- PbO₂(100) slab in Pnma, t_film = 16.3 Å: PBEsol+D3(BJ) (remark: doubtful: it includes the strain energy of another functional's geometry) surface energy 0.93 J/m²
- La₂YRh₄Sb₃ in P4̄m2, neutral O interstitial, 30-atom cell, μi = μi(pure element): SevenNet-0 (machine-learned potential) defect formation energy -2.96 eV
- Cd₃HgS₂Te₂ in P3m1: PET-MAD-S 1.6+D3(BJ) (machine-learned potential) bulk modulus 49 GPa
- MgZr₃Rh₄ in R3̄m, neutral Mg vacancy, 32 atoms/cell: r2SCAN density of states within about 0.4 eV of the Fermi level 0.672 states/eV per atom
- MoO2 in Fm-3m: LDA (remark: doubtful: the moment doesn't fit the electron count, so bands are partly filled on this k-mesh) largest spin moment on one atom 1.214 μB
- TiMoSe₂Te₂ in P3m1, P atom occupying a Se lattice site (site 4 of 4), on 1 of 12 sublattice sites: rev-vdW-DF2 density of states within about 0.4 eV of the Fermi level 0.558 states/eV per atom
- SrZnIn₂Sn(100) slab in I4mm, t_film = 9.5 Å: PBEsol work function 3.92 eV
- Sr₂MgRh₄As₃ in C222, Au atom occupying a Rh lattice site (site 2 of 3), on 1 of 12 sublattice sites: TM (remark: doubtful: it includes the strain energy of another functional's geometry) substitution energy 1.28 eV
- LiNbO3-type LiTaO₃, Zn atom occupying a Ta lattice site, on 1 of 8 sublattice sites: HSE06 (remark: doubtful) calculated widest gap near the Fermi level 2.170 eV [expt.: undoped LiTaO3 (R3c): band gap = 4.53 eV (powder, diffuse reflectance)]
- FeNb₂O₆ in C2/m: HSE06 lattice constant a 9.818 Å, lattice constant b 3.760 Å, lattice constant c 6.646 Å, density 5.018 g/cm³, mean distance to the nearest neighbour 1.861 Å, β of the conventional cell 114.4 °
- ScCoIn5 in P4/mmm, Ni substituting for Co, 1 in 4: PET-OMat-S (machine-learned potential) substitution energy -0.35 eV
- Ti₂Sn₃Se₁₀ in P1̄, I atom occupying a Se lattice site (site 2 of 5), on 1 of 20 sublattice sites: r²SCAN+D3(BJ) density of states within about 0.4 eV of the Fermi level 0.163 states/eV per atom
- Be₂Hf in P6/mmm, neutral N interstitial, 36 atoms/cell: PBEsol density of states within about 0.4 eV of the Fermi level 0.522 states/eV per atom
- CaAl₂O₄ in P2₁/m: PBEsol (remark: doubtful) hole mass (harmonic mean over directions) 1.143 m_e
- Y3AuZn2 in P-3m1, (11-20) surface, 7.5 Å film: HSE06 density of states within about 0.2 eV of the Fermi level 0.799 states/eV per atom
- CaAu₂GeS₂Se₂ in C2, Si atom occupying a Ge lattice site, on 1 of 4 sublattice sites: r²SCAN+D3(BJ) lattice constant a 10.70 Å, lattice constant b 7.014 Å, lattice constant c 6.395 Å, mean distance from the doped site to its 4 nearest neighbours 2.225 Å, change in volume per atom -0.558 %
- PtInF₆ in C2/m: rVV10 lowest optical phonon at the zone centre (negative if imaginary) 61.45 cm⁻¹
- HMnCl3, sheet: r2SCAN ionization potential 6.48 eV
- SrCu2O3 in Cmmm, Cd substituting for Sr, 1 in 6: PBEsol density of states within about 0.4 eV of the Fermi level 0.310 states/eV per atom
- Mg₂Ag₃In(101̄0) slab in P3̄m1, t_film = 16.2 Å: r2SCAN surface energy 0.90 J/m²
- In₃Al₂N₃As₂ in Cm, neutral Li interstitial, 30-atom cell, μi = μi(pure element): PET-OMat-S (machine-learned potential) defect formation energy -0.36 eV
- Mn₃FeP₂ in Pm, Cu atom occupying a Fe lattice site, on 1 of 4 sublattice sites: r2SCAN (remark: doubtful) lattice constant a 6.094 Å, lattice constant b 3.548 Å, lattice constant c 6.872 Å, mean distance from the doped site to its 4 nearest neighbours 2.338 Å, change in volume per atom 2.698 %
- AgAuCuSn in P3m1: PET-OMat-S (machine-learned potential) shear modulus (Hill average) 10.63 GPa, Young's modulus (Hill average) 30.53 GPa, elastic constant C11 84.67 GPa, elastic constant C12 80.97 GPa, elastic constant C13 63.94 GPa, elastic constant C33 141.2 GPa
- CdSn₂Te₃(100) slab in I4/mmm, t_film = 8.8 Å: HSE06 calculated smallest direct gap 0.693 eV
- Ta₇Nb₉ in Pm3̄m, neutral Ta vacancy (site 3 of 3), supercell of 32 atoms, under niobium-rich conditions: r²SCAN+SOC (remark: doubtful: it includes the strain energy of another functional's geometry) defect formation energy 2.39 eV
- MoCuAl₄ in P4/mmm, Cr atom occupying a Mo lattice site, on 1 of 4 sublattice sites: optB88-vdW (remark: doubtful: it includes the strain energy of another functional's geometry) substitution energy 0.39 eV
- CaZn₂P₂(101̄1) slab in P3̄m1, t_film = 6.1 Å: LDA calculated band gap 0.87 eV
- InAl₂PAs₂ in P3m1, Si atom occupying an Al lattice site (site 4 of 4), on 1 of 16 sublattice sites: LDA (remark: doubtful: the moment doesn't fit the electron count, so bands are partly filled on this k-mesh) net spin moment of the cell 0.539 μB, largest spin moment on one atom 0.151 μB
- GeSbTe in Pnna, freestanding sheet, layer number N = 1: HSE06+D3(BJ) calculated smallest direct gap 1.992 eV, hole mass (harmonic mean over directions) 0.649 m_e
- TiMoCoAl in F4̄3m: r2SCAN density of states within about 0.4 eV of the Fermi level 0.582 states/eV per atom, spin polarisation near the Fermi level 10.68 %, largest spin moment on one atom 1.839 μB
- ScHf4N4 in I4/m, (001) surface, 4.5 Å film: HSE06 calculated band gap 0.00 eV
- Al₄P₃As in P4̄m2, Si atom occupying an Al lattice site (next to 4 P), on 1 of 16 sublattice sites: r2SCAN (remark: doubtful) net spin moment of the cell 0.481 μB, largest spin moment on one atom 0.067 μB